1. Na3Pd4As4 [Pmmm]: r2SCAN meta-GGA calculated band gap Eg 0.00 eV
2. Hg4B4O8·H2O [C2]: r2SCAN meta-GGA magnetic moment 0.00 Bohr magnetons per atom
3. fcc niobium dihydride: r2SCAN meta-GGA r2SCAN square-wire resistivity ρ (w = 8 nm, T = 300 K) 24.7 uOhm cm
4. MgPd4Al2Si [P4/mmm]: r2SCAN meta-GGA spectral bandwidth of optical hyperbolicity 0.00 eV, chroma 23, lightness in CIE L*a*b* colour space 69, color coordinate a* 22, CIE b* 6, lowest plasma energy ħω_p over all polarisations 7.31 eV
5. K3NaF4 [Fmm2]: r2SCAN, of the electrons alone, at long wavelengths refractive index n 1.382, n_max − n_min 0.004
6. Sc2WO6 [P212121]: r2SCAN meta-GGA electronic part of the relative permittivity at the r²SCAN level 4.87
7. Si7AsH7 [P1]: G0W0@r2SCAN, before the exciton calculated G0W0 band gap without excitonic effects 3.24 eV
8. CaGaAl [Pnma]: r2SCAN meta-GGA solar absorptivity of a planar surface 43 %, localised surface plasmon Q factor (−ε1/ε2) for 300 nm light 1.06, reflectance (300 nm) 66 %, daylight transmittance at a film thickness of 10 nm 14 %
9. Ba6RhBi2 [P-62m]: r2SCAN+rVV10 E_f -0.69 eV/atom
10. Li2NiCoO4 [P2/m]: r2SCAN+U, harmonic r2SCAN+U frequency of the lowest zone-center optical mode (imaginary reported as negative) 210 cm-1, r2SCAN+U maximum zone-center phonon frequency without the nonanalytic correction 607 cm-1, lowest phonon frequency at cell-doubling wave vectors (r2SCAN+U, negative if imaginary) -112 cm-1, lowest phonon frequency ω_min in r2SCAN+U (negative if imaginary, otherwise set to 0) -112 cm-1, highest r2SCAN+U phonon frequency 659 cm-1
11. SbSeS [P3m1]: r2SCAN meta-GGA calculated band gap Eg 0.00 eV
12. InSeCl [R3m]: a calculation of effective masses (r2SCAN on HSE06+D3's structure, without spin-orbit coupling) avg. mh* 1.06 m₀, m*_DOS,e 1.05 m₀, m*e along the lightest axis 0.44 m₀, electron effective mass in the heaviest direction 0.65 m₀, energy of the next band above the CBM at the same k-point, relative to the CBM 2.98 eV, DOS effective mass md* for holes 4.35 m₀
13. LiH [P63/mmc]: r2SCAN+rVV10 energy above the convex hull of competing phases 26 meV/atom
14. NbNi2Si2 [I4/mmm]: r2SCAN meta-GGA E_f -0.60 eV/atom
15. MgGeO3 [R32]: DD-r2SCANH with spin-orbit coupling calculated band gap Eg 6.48 eV; vs experimental value: MgGeO3 (Pbca): optical gap 5.68 eV (polycrystal, 295 K, diffuse reflectance)
16. Rb2KScCl6 [Fm-3m]: r2SCAN meta-GGA optical permittivity ε_opt 2.56